With GGA-PBE, we obtain for a neutral germanium vacancy defect (site 1 of 3) in Ge3Si3N8 in Pm, #6 (simulation box of 28 atoms) (remark: doubtful) a net spin magnetic moment per cell of 4 Bohr magnetons.
With r²SCAN, we obtain for a sheet of Ga8Te3SeS4 a mixing enthalpy ΔH_mix with respect to Ga2SeS and Ga2TeS in the same 2D structure of 3.616 meV per atom.
As measured, Na3Bi (P63/mmc) has a band gap of 0.3 eV (film, 2 layers, 5 K, scanning tunnelling spectroscopy). Calculations on a (110) slab of cubic Na3Bi (t_film = 13.4 Å) with r²SCAN (remark: doubtful: so small a gap may close between the k-points) yield a theoretical band gap of 0.05 eV.
Calculations on CdHgSTe in P3m1, #156 with Stillinger-Weber (force field) yield a wavenumber of the lowest-lying optical phonon at the Brillouin zone centre (negative if imaginary) of 55.76 cm⁻¹.
With r²SCAN, we obtain for a neutral oxygen vacancy defect (site 2 of 4) in K6Si2O7 in P21/c, #14 (relative to the pure elements, supercell of 30 atoms) a formation energy E_f of 6.12 eV.
Calculations on a neutral hydrogen vacancy defect (site 2 of 2) in Mg3H4O5 in P-3m1, #164 (simulation box of 48 atoms) with PBEsol+D3 (remark: doubtful: the moment doesn't fit the electron count, so bands are partly filled on this k-mesh) yield a net spin magnetic moment per cell of 0.757 Bohr magnetons and a largest local spin magnetic moment μ_spin of 0.499 Bohr magnetons.
In the lab, Mg2GeSe4 (orthorhombic, Pnma) shows a band gap of 2.02 eV (single crystal). Calculations on Mg2GeSe4 in C2, #5 with HSE06+D3(BJ) yield a theoretical band gap of 2.43 eV.
Calculations on a (010) slab of AgTlTe in Pnma, #62 (t_film = 9.9 Å) with r²SCAN yield a VBM depth below vacuum of 4.90 eV.
When bulk HfO2 (phase not stated) is measured, the smallest direct gap is 5.9 eV. Calculations on a (110) slab of anatase HfO2 (t_film = 5.7 Å) with HSE06@PBE yield a theoretical direct band gap of 5.420 eV.
Calculations on a neutral nitrogen vacancy defect (site 1 of 6) in Ta5NbN6 in Pm, #6 (simulation box of 24 atoms) with GGA-PBEsol yield a density of states within about 0.4 eV of the Fermi energy of 0.228 states/eV per atom.
Calculations on a (100) slab of TiMoAl4 in P2/m, #10 (t_film = 6.1 Å) with GGA-PBE yield a density of states within about 0.2 eV of the Fermi energy of 0.641 states/eV per atom.
With PBE+D3, we obtain for the (110) surface of zinc-blende CuCl in F-43m (16.8 Å film) (remark: doubtful: the cells may differ in a second way, such as a distortion that only some of them made, so their differences needn't come from the stated change) a VBM depth below vacuum of 5.37 eV.
With GGA-PBEsol, we obtain for zinc replacing cobalt (4-fold site) in Co5O8 in F-43m, #216 (1 of 10 replaced) (remark: doubtful) a density of states within about 0.4 eV of the Fermi energy of 0.647 states/eV per atom and a degree of spin polarisation around EF of -57.09 %.
Calculations on Ba5CdO6 in Pmmm, #47 with PBE+D3 yield a directional harmonic mean hole mass ⟨1/mh*⟩⁻¹ of 0.949 m_e.
Calculations on a neutral germanium-on-silicon antisite (next to 1 Ge and 3 Si) in GeSi3 in P3m1, #156 ((0001) biaxial strain ε = -1.5%, 36-atom cell, Si-rich limit) with AM05 (remark: doubtful: it includes the strain energy of another functional's geometry) yield a formation energy E_f of -0.09 eV.
With PBE+D3(BJ), we obtain for zirconium replacing bismuth (site 1 of 3) in Bi3SbTe6 in Cm, #8 (1 of 9 replaced) a theoretical largest energy gap near the Fermi level of 0.333 eV and a theoretical energy gap between occupied and unoccupied states of 0.000 eV.